MgCdTe2 (R3m), (11-20) surface, 9.3 Å film
functional: DFT-PBE
calculated lowest direct band-gap energy E<sub>dir</sub>: 1.861 eV

2H-SiC(10-10), 8.0 Å film, hydrogen-capped
functional: HSE06@PBE
calculated lowest direct band-gap energy E<sub>dir</sub>: 4.285 eV
measured: bulk SiC (3C, F-43m): smallest direct gap 5.8 eV (X5v-X1c critical point transition, assigned with band calculation, reflectivity)

chalcopyrite CuGaSe<sub>2</sub>
functional: hybrid DFT (HSE06)
calculated lowest direct band-gap energy E<sub>dir</sub>: 1.455 eV
measured: band gap 1.63 eV (chalcopyrite, 298 K, one of two listed values)

orthorhombic SrHfO<sub>3</sub>(100) (Pnma, orthorhombic), 11.6 Å film
functional: r2SCANh
calculated lowest direct band-gap energy E<sub>dir</sub>: 4.991 eV
measured: SrHfO3 (Pnma): band gap 6.1 eV (film, spectroscopic ellipsometry)

hexagonal ordered AlSe<sub>0.5</sub>S<sub>0.5</sub> (P6<sub>3</sub>mc, hexagonal), isolated sheet, 2 layers
functional: hybrid DFT (HSE06)
calculated lowest direct band-gap energy E<sub>dir</sub>: 3.342 eV

orthorhombic IrSbS(100) (Pmn2<sub>1</sub>, orthorhombic), 3.8 Å film
functional: PBE0@PBE
calculated lowest direct band-gap energy E<sub>dir</sub>: 1.450 eV

orthorhombic In<sub>2</sub>GaAs<sub>2</sub>Sb(010) (Imm2, orthorhombic), 19.3 Å film
functional: DFT (r2SCAN)
calculated lowest direct band-gap energy E<sub>dir</sub>: 0.641 eV

In2GaPAs2 (P3m1), (11-20) surface, 6.3 Å film
functional: hybrid DFT (HSE06)
calculated lowest direct band-gap energy E<sub>dir</sub>: 1.460 eV

trigonal Ga<sub>3</sub>P<sub>2</sub>As(11-20) (P3m1, trigonal), 7.7 Å film
functional: DFT (LDA)
calculated lowest direct band-gap energy E<sub>dir</sub>: 1.420 eV

rhombohedral GeTe(11-20), 8.3 Å film
functional: HSE06@PBE
calculated lowest direct band-gap energy E<sub>dir</sub>: 1.038 eV

rhombohedral SnBiSbTe<sub>4</sub> (R3m, rhombohedral)
functional: SCAN
calculated lowest direct band-gap energy E<sub>dir</sub>: 0.227 eV

Hf2ZrS4Te2 (C2/m), sheet, 1 layer
functional: HSE06@PBE
calculated lowest direct band-gap energy E<sub>dir</sub>: 2.039 eV

hexagonal InAlO<sub>3</sub>(10-10) (P6<sub>3</sub>/mmc, hexagonal), 11.3 Å film
functional: PBE0@PBE
calculated lowest direct band-gap energy E<sub>dir</sub>: 3.737 eV

rubidium fluorosulfite (#11), (001)-oriented surface, t_film = 6.8 Å
functional: DFT-PBEsol
calculated lowest direct band-gap energy E<sub>dir</sub>: 4.417 eV

RbBr, (001) film, about 10 Å thick, with K for the outermost Rb
functional: hybrid DFT (HSE06)
calculated lowest direct band-gap energy E<sub>dir</sub>: 5.430 eV

orthorhombic HfSiO<sub>4</sub>(010) (Cmmm, orthorhombic), 13.1 Å film
functional: HSE06@PBE
calculated lowest direct band-gap energy E<sub>dir</sub>: 3.492 eV

rhombohedral SnSb<sub>2</sub>Te<sub>4</sub> (R-3m, rhombohedral)
functional: HSEsol
calculated lowest direct band-gap energy E<sub>dir</sub>: 0.223 eV

M-type LuTaO4 (C2/c), (010) surface, 5.4 Å film
functional: DFT-PBE
calculated lowest direct band-gap energy E<sub>dir</sub>: 4.100 eV

wurtzite ZnO (P6<sub>3</sub>mc, hexagonal)
functional: HSE06@PBE
calculated lowest direct band-gap energy E<sub>dir</sub>: 2.564 eV
measured: band gap 3.35 eV (wurtzite, 300 K, direct)

cubic H<sub>4</sub>NBr(110) (P-43m, cubic), 5.6 Å film
functional: DFT (r2SCAN)
calculated lowest direct band-gap energy E<sub>dir</sub>: 4.474 eV

tetragonal GaNO<sub>4</sub> (I-4, tetragonal)
functional: HSE06@PBE
calculated lowest direct band-gap energy E<sub>dir</sub>: 6.934 eV

tetragonal LiGaO<sub>2</sub>(110) (P4/mmm, tetragonal), 6.4 Å film
functional: RPBE+D3
calculated lowest direct band-gap energy E<sub>dir</sub>: 0.979 eV
measured: bulk LiGaO2 (Pna21): band gap 5.2 eV

trigonal ordered LiCl<sub>0.5</sub>Br<sub>0.5</sub>(11-20) (P3m1, trigonal), 12.0 Å film
functional: hybrid DFT (HSE06)
calculated lowest direct band-gap energy E<sub>dir</sub>: 6.498 eV

monoclinic ordered GeSb<sub>2</sub>Se<sub>0.5</sub>Te<sub>3.5</sub> (Cm, monoclinic)
functional: optB88-vdW
calculated lowest direct band-gap energy E<sub>dir</sub>: 0.303 eV